Computed values

Compound, Space group, Theory, Result, measured
monoclinic MgMnMo2N4, P2/c, r²SCAN, theoretical rate of change of the minimum vertical gap with the natural logarithm of volume 3.14 eV; logarithmic volume derivative of the magnetic moment 0.41; K 255 GPa, -
triclinic Fe7(PO4)6, P-1, r2SCAN+U shifted to the HSE06 gap, theoretical onset–gap separation (E_onset − E_gap) 0.07 eV; energy at which direct absorption first reaches 10 per micrometre 3.45 eV; direct contribution to the absorption coefficient at 589 nm 0.00 per μm; theoretical maximum power conversion efficiency of a 0.5 μm thick solar cell from direct absorption 18.4 %, -
triclinic MgNiCo5O12, P1, r2SCAN+U+rVV10, abs(CQ) for Ni 6.96 MHz; highest-frequency Ni NQR line 3.48 MHz, -
tetragonal Zr3Cu4Sn4, I-42m, r²SCAN, Zr 4d partial density of states at the Fermi level per eV per Zr atom 0.055; Cu 3d partial density of states at the Fermi level per eV per Cu atom 0.006; Sn 5s partial density of states at the Fermi level per eV per Sn atom 0.001; Sn 5p partial density of states at the Fermi level per eV per Sn atom 0.024, -
monoclinic C5H4BrClCuN, P21/c, r2SCAN+rVV10, pressure coefficient of the band gap dE_g/dP 40.3 meV/GPa; theoretical derivative of the band gap with respect to ln V -0.59 eV; K 14.8 GPa, -
tetragonal HfNbMo, I4mm, r²SCAN, cell volume per atom 18.3 A^3/atom, -
cubic VAl28, I-43m, r²SCAN, Bader volume averaged over V sites 14.2 Å^3; Bader volume averaged over Al sites 16.3 Å^3, -
YbCoH3, Pm-3m, HSE, theoretical VBM–CBM gap 2.69 eV, -
orthorhombic TlPdPuS3, Cmcm, r²SCAN, distance between the nearest palladium and sulfur atoms 2.38 Å; distance between the nearest plutonium and sulfur atoms 2.67 Å; distance between the nearest thallium and palladium atoms 3.21 Å, -
Rb2KPuO5, Immm, r2SCAN shifted to the HSE06 gap, energy at which direct absorption first reaches 1 per micrometre 3.41 eV; theoretical onset–gap separation (E_onset − E_gap) 0.19 eV; energy at which direct absorption first reaches 10 per micrometre 3.56 eV; direct contribution to the absorption coefficient at 589 nm 0.00 per μm; theoretical maximum power conversion efficiency of a 0.5 μm thick solar cell from direct absorption 1.8 %, -
trigonal Rb2ScInO4, P-3m1, HSE, theoretical VBM–CBM gap 4.21 eV, -
tetragonal MgZn2In, P4/mmm, r²SCAN, volume-specific absorption cross-section σ_abs/V of a small sphere in H₂O (400–700 nm) 4.7 μm²/μm³; volume-specific absorption cross-section σ_abs/V of a small sphere in H₂O (700–1350 nm) 1.6 μm²/μm³, -
Sc2Ni2Rh4C, I4/mmm, r²SCAN, ΔEf -0.63 eV atom⁻¹, -
Hg2SnSiAs4, I-4, r2SCAN+rVV10, average net Bader charge per Hg atom 0.14 e; average net Bader charge per Sn atom 0.83 e; average net Bader charge per Si atom 1.29 e; average net Bader charge per As atom -0.60 e, -
cubic Na3NbSe4, P-43m, r2SCAN+rVV10 shifted to the HSE06 gap, energy at which direct absorption first reaches 10 per micrometre 3.45 eV; direct contribution to the absorption coefficient at 589 nm 0.00 per μm; theoretical maximum power conversion efficiency of a 0.5 μm thick solar cell from direct absorption 1.4 %, -
monoclinic LaCuF5, C2/c, r²SCAN, mh* (∥ c) 7.4 m0; hole effective mass along the b axis 11 m0, -
YRhSbO, P4/nmm, r²SCAN, reflectance (λ = 450 nm) 40 %; reflectance (λ = 550 nm) 43 %; reflectance (λ = 633 nm) 41 %; reflectance (λ = 650 nm) 39 %, -
monoclinic Pb2NiCl6, P21/c, r2SCAN+U+rVV10, Vzz at the Pb nucleus -6.79 ×10²¹ V/m²; asymmetry parameter η of the Pb EFG tensor 0.73; Vzz at the Ni nucleus -1.47 ×10²¹ V/m²; asymmetry parameter η of the Ni EFG tensor 0.80; abs(CQ) for Ni 5.76 MHz; highest-frequency Ni NQR line 3.17 MHz, -
tetragonal Mg2ZnIn, P4/mmm, r²SCAN, reflectance (λ = 450 nm) 84 %; reflectance (λ = 550 nm) 83 %; reflectance (λ = 633 nm) 75 %; reflectance (λ = 650 nm) 73 %, -
triclinic C14H15BrN2O, P-1, HSE, theoretical minimum direct band gap 4.19 eV; theoretical band gap with SOC 4.15 eV, -
tetragonal Fr4TcO5, I4, r²SCAN, ΔEf -1.60 eV atom⁻¹, -
orthorhombic Ca2Zn3Ga, Fmmm, r²SCAN, worst-axis ρ0λ 16.5 ×10⁻¹⁶ Ω m², -
tetragonal CsRb2HgF5, I4/mcm, r²SCAN, occupation n_2p per F atom 5.8; DOS-weighted average of E − E_VBM over occupied F 2p states -1.99 eV, -
monoclinic Bi4O5Br2, P21, HSE, theoretical VBM–CBM gap 3.68 eV, "Bi4O5Br2 (monoclinic, P21): band gap 2.27 eV (powder, nanostructure, UV-Vis diffuse reflectance)"